We ran r2SCAN+rVV10 on the Va_Pt (q = 0) defect in Fe2PtNi (space group Cmmm) (32-atom host supercell) and found that its near-Fermi-level density of states (DOS, window half-width ≈ 0.4 eV) is 0.651 states/eV per atom, its spin polarisation near the Fermi level is -57.14 %, its total magnetization of the cell is 56.63 μB and its largest atomic spin magnetic moment is 3.147 μB.
We ran DFT (PBEsol) on Rb2MnF4 (space group Fmmm) and found that its lattice parameter a is 5.958 Å, its b lattice parameter is 5.958 Å and its unit-cell parameter c is 13.73 Å.
We ran SevenNet-l3i5 (machine-learned potential) on BaCd2SbBi (space group P3m1) and found that its volume is 34.9 A^3/atom.
In the lab, the (110) surface of GaSb (F-43m) shows a work function of 4.55 eV (single crystal, (110) face, p-type). When a (110)-oriented GaSb surface (d_slab = 6.5 Å) is calculated with DFT (PBEsol), the vacuum work function is 4.66 eV.
In experiments on GaAs (F-43m), the volume is 22.59 Å³/atom (diffraction). We ran PW91 on wurtzite GaAs (space group P6_3mc) and found that its volume is 23.9 A^3/atom.
We ran DFT (PBEsol) on In substituting for Ga (site 1 of 6) in Ga6PAs5 (space group P3m1) (1 in 18) and found that its substitution energy E_sub is 0.25 eV.
As measured, the (110) surface of Nb (Im-3m) has a work function of 4.96 eV (single crystal, (110) face, Kelvin probe force spectroscopy). When a (110)-oriented Nb surface (d_slab = 11.7 Å) is calculated with DFT (PBE), the vacuum work function is 4.54 eV.
When PrPt4In (space group F-43m) is calculated with DFT (PBEsol), the largest atomic spin magnetic moment is 1.824 μB, the near-Fermi-level density of states (DOS, window half-width ≈ 0.4 eV) is 1.403 states/eV per atom and the spin polarisation near the Fermi level is 68.18 %.
When LaYO3 (space group P3m1) is calculated with MACE-MPA-0+D3(BJ) (machine-learned potential), the ΔEf is -3.69 eV/atom.
When bulk InGaO3 (β-Ga2O3 type, C2/m) is measured, the band gap is 3.3 eV (approximate). When a (100)-oriented β-InGaO3 surface (d_slab = 12.7 Å) is calculated with r2SCANh, the theoretical band gap is 3.30 eV.
We ran optB88-vdW on PtPdSi (space group C2/m) and found that its near-Fermi-level density of states (DOS, window half-width ≈ 0.2 eV) is 0.324 states/eV per atom.
We ran PET-MAD-S 1.6+D3(BJ) (machine-learned potential) on the Cu_i (q = 0) defect in antifluorite K2Se (space group Fm-3m) (24-atom cell, Se-rich growth conditions) and found that its formation energy E_f is 2.27 eV.
When a (11-20)-oriented ordered InP0.5Sb0.5 surface (space group R3m) (d_slab = 8.7 Å) is calculated with DFT (PBEsol), the ionization potential (IP) is 4.86 eV.
We ran DFT (r2SCAN) on the Va_Ti (q = 0) defect in TiSi (space group Cmmm) (32-atom host supercell) and found that its avg. 1NN radial relaxation around the defect (+ outward, − inward) is -0.059 Å and its largest atomic shift in the host crystal is 0.133 Å.
We ran DFT (r2SCAN) on a (110)-oriented B3 AlP surface (d_slab = 15.5 Å) and found that its mean NN distance is 2.346 Å, its vertical distance between the film's topmost and bottommost nuclei is 13.88 Å and its minimum atomic pair distance r_min is 2.309 Å.
Experimentally, the (110) surface of Ta (Im-3m) has a work function of 4.8 eV (bcc, single crystal, (110) face, thermionic emission). When a (110)-oriented bcc Ta surface (d_slab = 13.9 Å) is calculated with DFT (r2SCAN), the vacuum work function is 4.86 eV.
We ran DFT (PBEsol) on SnGe5N8 (space group I-4) and found that its bulk modulus B0 is 167 GPa.
We ran DFT (PBE) on the Va_Si (q = 0) defect (next to 3 Mo, 1 Nb, 5 Si and 1 W) in NbWMoSi6 (space group Fmm2) (27-atom host supercell) and found that its near-Fermi-level density of states (DOS, window half-width ≈ 0.4 eV) is 0.380 states/eV per atom.
We ran PET-MAD-S 1.6 (machine-learned potential) on ordered Ge1.5SnSi0.5N4 (space group Pm) and found that its volume is 13.3 A^3/atom.
When CaPbMo2O8 (space group I-4) is calculated with DFT (r2SCAN), the ΔEf is -2.36 eV/atom.
We ran PBE+D3(BJ) on a 2D slab of Bi4Sb2Te9 (space group C2/m) (2L) and found that its theoretical band gap is 0.48 eV.
We ran DFT (LDA) on PtNi6 (space group C2/m) and found that its near-Fermi-level density of states (DOS, window half-width ≈ 0.2 eV) is 1.617 states/eV per atom, its spin polarisation near the Fermi level is -73.82 % and its largest atomic spin magnetic moment is 0.684 μB.
When the Va_Si (q = 0) defect in ordered Ge1.5Si1.5N4 (space group R3) (vs. pure elements, 28 atoms/cell) is calculated with SevenNet-l3i5 (machine-learned potential), the formation energy E_f is 10.08 eV.
When the Va_C (q = 0) defect (6-fold site) in rhombohedral Al4C3 (biaxial ε∥ = -1.5% on (0001), 28 atoms/cell) is calculated with TPSS (remark: doubtful: the moment doesn't fit the electron count, so bands are partly filled on this k-mesh), the total magnetization of the cell is 0.657 μB and the largest atomic spin magnetic moment is 0.021 μB.
We ran DFT (r2SCAN) on the Va_N (q = 0) defect (site 3 of 6) in InAl5N6 (space group Cm) (vs. pure elements, 36 atoms/cell) and found that its formation energy E_f is 6.42 eV.
We ran DFT (PBEsol) on the Va_Zn (q = 0) defect in ZnO (space group Imm2) (biaxial ε∥ = -4.5% on (110), 32 atoms/cell) (remark: doubtful: the moment doesn't fit the electron count, so bands are partly filled on this k-mesh) and found that its total magnetization of the cell is 0.863 μB and its largest atomic spin magnetic moment is 0.123 μB.
Measurements on Na3Bi (6-layer polytype, P63/mmc) find a band gap of 0.07 eV (film, 4 layers, 4.5 K, scanning tunnelling spectroscopy). We ran PBE0 on the Va_Bi (q = 0) defect in Na3Bi (space group Fm-3m) (32-atom host supercell) (remark: doubtful: the k-mesh, or the interpolation on it, may be too coarse) and found that its theoretical largest spacing between adjacent energy levels near the Fermi level is 0.999 eV and its theoretical energy of the lowest unoccupied state relative to the highest occupied state is 0.999 eV.
We ran DFT (r2SCAN) on a neutral As-on-P antisite (next to 4 Al) in InAl4P3As2 (space group R3m) (40-atom cell) and found that its theoretical energy of the lowest unoccupied state relative to the highest occupied state is 1.553 eV.
We ran PET-OMat-S (machine-learned potential) on a (110)-oriented half-Heusler HfNiSi surface (d_slab = 10.1 Å) and found that its surface energy γ is 2.22 J/m2.
When the C_N defect in InGaNAs (space group R3m) (14.3% C-doped) is calculated with DFT (LDA), the near-Fermi-level density of states (DOS, window half-width ≈ 0.4 eV) is 0.253 states/eV per atom.
When the (110) surface of chalcopyrite MgSiP2 (space group I-42d) (4.1 Å film) is calculated with DFT (PBE), the surface energy γ is 0.65 J/m2.
We ran DFT (LDA) on the Mn_Sn defect in ordered Ge0.75Sn0.25 (space group P-3m1) (sublattice concentration 1/8) (remark: doubtful: the moment doesn't fit the electron count, so bands are partly filled on this k-mesh) and found that its theoretical energy of the lowest unoccupied state relative to the highest occupied state is 0.000 eV.